{"formula": "tetragonal yttrium disilicide", "case": "ε_biax = +1.5% in the (001) plane, all other strains zero", "xc": "HISS", "theoretical electronic band gap [eV]": 0.00, "measured": "unstrained YSi2 (phase not stated): band gap 0 eV (metallic, no gap)"}
{"formula": "Na3BrI2", "sg": "I4/mmm", "xc": "mTASK", "theoretical electronic band gap [eV]": 7.93}
{"formula": "barium trisulfide", "sg": "#113", "case": "(001) biaxial strain, ε = +1%", "xc": "revPBE0", "theoretical electronic band gap [eV]": 3.26, "measured": "BaS3 (P-421m): band gap 2.51 eV (nanostructure, diffuse reflectance)"}
{"formula": "Zr₃HfSc", "sg": "#8", "case": "ε_biax = +2.4% in the (001) plane, all other strains zero", "xc": "DFT-PBEsol", "average DOS within approximately ±0.2 eV of the Fermi level [states/eV per atom]": 1.519, "energy relative to the unstrained structure [meV per atom]": 15.88, "mean in-plane stress (negative in compression) [GPa]": 4.462}
{"formula": "γ-molybdenum monocarbide", "sg": "#187", "xc": "PET-OMAD-S (machine-learned potential)", "remark": "without LO-TO splitting", "ω_max(Γ) [cm⁻¹]": 589}
{"formula": "CdCaBr₂", "sg": "#166", "xc": "DFT (LDA)", "C13 [GPa]": 7.91, "C33 [GPa]": 20.33, "C44 [GPa]": 4.20, "Poisson's ratio (Hill)": 0.291, "longitudinal sound velocity vl (polycrystalline) [km/s]": 2.377, "transverse sound velocity vt of the polycrystalline aggregate [km/s]": 1.291}
{"formula": "Sc₄As₃Te", "sg": "#65", "xc": "PET-MAD-S 1.6 (machine-learned potential)", "wavenumber of the lowest-lying optical phonon at the Brillouin zone centre (negative if imaginary) [cm⁻¹]": 89.94}
{"formula": "Ba2Cu2STeSe", "sg": "Cm", "xc": "DFT (r2SCAN)", "remark": "doubtful", "hole effective mass (harmonic mean over directions) [m_0]": 0.607}
{"formula": "Ru₂Si", "sg": "#225", "case": "under 8 GPa pressure", "xc": "PBEsol+DMFT", "largest local d moment surviving at long times in the paramagnet [μ_B]": 0.176, "largest instantaneous d-shell moment m_inst [μ_B]": 1.496, "quasiparticle mass enhancement": 1.248}
{"formula": "YTiGe", "sg": "P4/nmm", "xc": "HISS", "cell volume per atom [Å^3/atom]": 20.8, "measured": "volume 20.85 Å³/atom (diffraction)"}
{"formula": "La₂SrTe₂F₄", "sg": "#139", "xc": "DFT-PBEsol", "electron band mass [m_0]": 0.45}
{"formula": "Cs₃Cl₂Br", "sg": "#164", "xc": "hybrid DFT (HSE06)", "theoretical min. direct gap [eV]": 5.671}
{"formula": "Sn₃SSe₅", "sg": "#146", "xc": "evGW0@r²SCAN", "theoretical electronic band gap [eV]": 1.58, "measured": "Sn3SSe5 (alloy, P-3m1): optical gap 1.41 eV (300 K, piezoreflectance)"}
{"formula": "ScMgNO", "sg": "#123", "case": "under 10 GPa pressure", "xc": "hybrid DFT (HSE06)", "theoretical min. direct gap [eV]": 1.899}
{"formula": "FeTi", "sg": "R-3m", "xc": "PET-OMAD-S (machine-learned potential)", "bulk modulus [GPa]": 186}
{"formula": "aluminum nitride", "sg": "#136", "case": "under 6 GPa pressure", "xc": "DD-RSH-CAM", "theoretical electronic band gap [eV]": 6.26, "measured": "AlN (wurtzite, P63mc) at ambient pressure: band gap 6.2 eV (300 K, direct)"}
{"formula": "Cd3Pt4Li", "sg": "I4/mmm", "xc": "DFT-PBEsol", "bulk modulus [GPa]": 155}
{"formula": "Heusler GaRu₂Nb", "sg": "#225", "xc": "r²SCAN+SOC", "cell volume per atom [Å^3/atom]": 14.6}
{"formula": "PdInNiSn2", "sg": "P3m1", "case": "on the lattice of PdAuNiSn2", "xc": "hybrid DFT (HSE06)", "theoretical electronic band gap [eV]": 0.00}
{"formula": "Li₂B", "sg": "#166", "case": "in the unit cell of Mg₂B", "xc": "r²SCAN+D3(BJ)", "average DOS within approximately ±0.2 eV of the Fermi level [states/eV per atom]": 0.245, "direction-averaged Drude plasma frequency [eV]": 4.990, "basal-plane Drude plasma energy ħω_p [eV]": 5.645, "c-axis Drude plasma frequency [eV]": 3.312, "ρ × λ (directional average) [10⁻¹⁶ Ω m²]": 15.25, "resistivity–mean free path product in the basal plane [10⁻¹⁶ Ω m²]": 12.16}
{"formula": "Sn₆SiC", "sg": "#156", "xc": "HISS+SOC", "cell volume per atom [Å^3/atom]": 27.5}
{"formula": "SRO", "sg": "#140", "xc": "DFT-PBEsol", "wavenumber of the lowest-lying optical phonon at the Brillouin zone centre (negative if imaginary) [cm⁻¹]": -69.59}
{"formula": "HfK₂I₆", "sg": "#148", "xc": "HSE06+D3", "wavenumber of the lowest-lying optical phonon at the Brillouin zone centre (negative if imaginary) [cm⁻¹]": 10.89}
{"formula": "Cd₂MgBeTe₄", "sg": "#111", "xc": "TASK", "hole effective mass (harmonic mean over directions) [m_0]": 0.396}
{"formula": "Hf₂CN₄", "sg": "#164", "case": "+1% uniaxial deformation along [0001]", "xc": "DFT (r2SCAN)", "theoretical electronic band gap [eV]": 2.80}
{"formula": "SrGeS₂", "sg": "#166", "xc": "DSH", "theoretical min. direct gap [eV]": 2.457}
{"formula": "WMoNaCs₃O₈", "sg": "#156", "xc": "DFT (r2SCAN)", "remark": "without LO-TO splitting", "ω_max(Γ) [cm⁻¹]": 940}
{"formula": "sodium cadmium phosphate", "sg": "#82", "case": "(100) biaxial strain, ε = +1.5%", "xc": "DD-RSH-CAM", "theoretical electronic band gap [eV]": 7.79}
{"formula": "Al₂CaSe₄", "sg": "#97", "xc": "PET-OMat-S+D3(BJ) (machine-learned potential)", "C44 [GPa]": 26.68, "Poisson's ratio (Hill)": 0.249, "longitudinal sound velocity vl (polycrystalline) [km/s]": 4.118, "transverse sound velocity vt of the polycrystalline aggregate [km/s]": 2.380, "θD from the mean sound velocity [K]": 271.7}
{"formula": "CdBe3S2Te2", "sg": "Pm", "xc": "LMBJ", "hole effective mass (harmonic mean over directions) [m_0]": 0.388}
{"formula": "Rh4CuAl5", "sg": "P4/mmm", "xc": "DFT (r2SCAN)", "heat of formation [eV atom⁻¹]": -0.99}
{"formula": "Lu4SnC2Sb", "sg": "P-6m2", "xc": "hybrid DFT (HSE06)", "wavenumber of the lowest-lying optical phonon at the Brillouin zone centre (negative if imaginary) [cm⁻¹]": 41.88}